DFT results

compound	symmetry	functional	calculated band gap [eV]	measured
Rb2Pu3O8(TeO3)2	P-1	hybrid DFT (HSE06)	2.86	-
Hf3Ni7P4	C2/m	hybrid DFT (HSE06)	0.00	-
rhombohedral silver manganese gold bromide Ag2MnAuBr6	R3, No. 146	hybrid DFT (HSE06)	0.00	-
icosahedral boron arsenide (B6As)	-	hybrid DFT (HSE06)	3.40	band gap 3.37 eV (294 K, photoluminescence)
triclinic CdCs4Ge2O7	P-1, No. 2	hybrid DFT (HSE06)	3.72	-
HP-potassium triborate	-	hybrid DFT (HSE06)	7.66	-
monoclinic bismuth tin fluoride BiSnF7	P21/c, No. 14	DFT (r2SCAN)	4.63	-
tetragonal Sr-122	I4/mmm, No. 139	hybrid DFT (HSE06)	0.26	-
trigonal Hg5TeS4	P3m1, No. 156	hybrid DFT (HSE06)	0.00	-
monoclinic barium yttrium protactinium oxide Ba2YPaO6	C2/m, No. 12	hybrid DFT (HSE06)	5.45	-
BaCr(AsO4)2	C2/m	hybrid DFT (HSE06)	2.39	-
rhombohedral lead cadmium uranium oxide PbCd2UO6	R-3, No. 148	hybrid DFT (HSE06)	3.06	-
monoclinic titanium molybdenum aluminum carbide Ti2Mo4Al3C3	C2/c, No. 15	DFT (r2SCAN)	0.00	-
triclinic C10H8Cu3I3N2S	P-1, No. 2	hybrid DFT (HSE06)	2.11	-
orthorhombic calcium beryllium zirconium nitride CaBeZr2N4	Cmcm, No. 63	hybrid DFT (HSE06)	1.42	-
hexagonal YbPdPb intermetallic	P-62m, No. 189	DFT (r2SCAN)	0.00	-
triclinic C8H9Cl2NO4	P-1, No. 2	hybrid DFT (HSE06)	2.28	-
monoclinic potassium strontium tin phosphide K4Sr2SnP4	Cc, No. 9	hybrid DFT (HSE06)	1.58	-
CaRuO4	Pbcn	hybrid DFT (HSE06)	2.12	-
orthorhombic Ba3Pb2B3O9Cl	C2221, No. 20	hybrid DFT (HSE06)	4.44	-
NaCu2NiCl6	P-1	hybrid DFT (HSE06)	0.14	-
TlFeF3	Cmmm	hybrid DFT (HSE06)	3.05	-
monoclinic sodium bismuth scandium telluride Na3Bi2ScTe6	C2/m, No. 12	r2SCAN+rVV10	1.73	-
Ba2SrIn3	Cmmm	DFT (r2SCAN)	0.00	-
trigonal Nb2GdK2RbO8	P-3m1, No. 164	DFT (r2SCAN)	4.80	-
Zr11Pt4Zn9	Cmmm	DFT (r2SCAN)	0.00	-
tetragonal Fe2WAl intermetallic	P4/mmm, No. 123	DFT (r2SCAN)	0.00	-
monoclinic Ba2CmF8	C2/m, No. 12	DFT (r2SCAN)	0.50	-
KVHBP2O9	P-1	hybrid DFT (HSE06)	3.23	-
monoclinic strontium ruthenium oxide Sr2Ru3O8	C2/m, No. 12	hybrid DFT (HSE06)	1.90	-
orthorhombic barium copper manganese sulfide BaCuMnS3	Cmcm, No. 63	hybrid DFT (HSE06)	0.00	-
monoclinic mercury zirconium sulfide HgZrS2	P2/m, No. 10	hybrid DFT (HSE06)	0.00	-